Calculated properties

PET-OMAD-S+D3(BJ) (machine-learned potential) run on palmierite-type O8Sr3V2 finished: volume = 13 Å³ per atom [measured: volume 14.10 Å³/atom (diffraction)]
r2SCAN+D3(BJ)-ATM+SOC run on β-AuSe (C2/m) finished: volume = 24 Å³ per atom [measured: volume 23.02 Å³/atom (diffraction)]
GFN1-xTB (tight binding) run on PbSi6Sn (P-42m, no. 111) finished: volume = 25 Å³ per atom
HSE06 hybrid DFT run on θ-Al2Cu (I4/mcm) finished: volume = 15 Å³ per atom [measured: volume 14.96 Å³/atom (diffraction)]
rev-vdW-DF2 run on C2N2NbZr3 (P-6m2, no. 187) finished: volume = 12 Å³ per atom
DFT (PBEsol) run on ordered Sc0.5In0.5N (R-3m, no. 166) finished: volume = 12 Å³ per atom
DFT (PBEsol) run on Mo2O3 (R-3c, no. 167), +0.5% uniaxial strain along [11-20] finished: volume = 10 Å³ per atom
MACE-MPA-0 (machine-learned potential) run on ordered Sc0.75In0.25N (P4/mmm, no. 123), +1% uniaxial strain along [001] finished: volume = 12 Å³ per atom
AM05 run on La2Se3 (R-3c) finished: volume = 33 Å³ per atom
rigid-ion Morse (force field) run on O8SnSr4Ti (C2/m, no. 12) (remark: doubtful) finished: volume = 14 Å³ per atom
rSCAN run on Pd3Zn (P-6m2) finished: volume = 15 Å³ per atom
HSE06 hybrid DFT run on Pt2Rh (I4/mmm, no. 139) finished: volume = 15 Å³ per atom
DFT (PBEsol) run on AsKLi2 (R-3m, no. 166) finished: volume = 23 Å³ per atom
MACE-MPA-0 (machine-learned potential) run on ordered Al0.5In0.5P0.25As0.25Sb0.5 (Fmm2, no. 42) finished: volume = 28 Å³ per atom
PET-OMAD-S (machine-learned potential) run on GeSi2Zr (I4/mmm, no. 139) finished: volume = 16 Å³ per atom
DFT (PBEsol) run on davemaoite (CaO3Si) (Pm-3m, no. 221), +1.5% biaxial strain in the (110) plane finished: volume = 9 Å³ per atom [measured: unstrained CaO3Si (P-1): volume 13.26 Å³/atom (diffraction)]
r2SCAN meta-GGA run on GaSbSn (P-3m1, no. 164), -1.5% uniaxial strain along [1-100] finished: volume = 31 Å³ per atom
DFT (PBEsol) run on CLaMo2Si2 (P4/mmm, no. 123) finished: volume = 16 Å³ per atom
r2SCAN meta-GGA run on ordered Zr2Si0.5Sn0.5 (I422, no. 97) finished: volume = 21 Å³ per atom
HSE06 hybrid DFT run on ordered Sn0.25Si0.25Ge0.5 (Pmm2, no. 25), -0.8% uniaxial strain along [100] finished: volume = 25 Å³ per atom
r2SCAN+SOC run on Ag2S4SiZn (I-42m, no. 121) finished: volume = 21 Å³ per atom
r2SCAN meta-GGA run on ordered In0.2Ga0.8Sb (I-4m2, no. 119) finished: volume = 30 Å³ per atom
DFT (PBEsol) run on AgF6GaSn (P312, no. 149), at 5 GPa finished: volume = 14 Å³ per atom
DFT (PBEsol) run on Hf2NbIrO8 (Cmm2) finished: volume = 12 Å³ per atom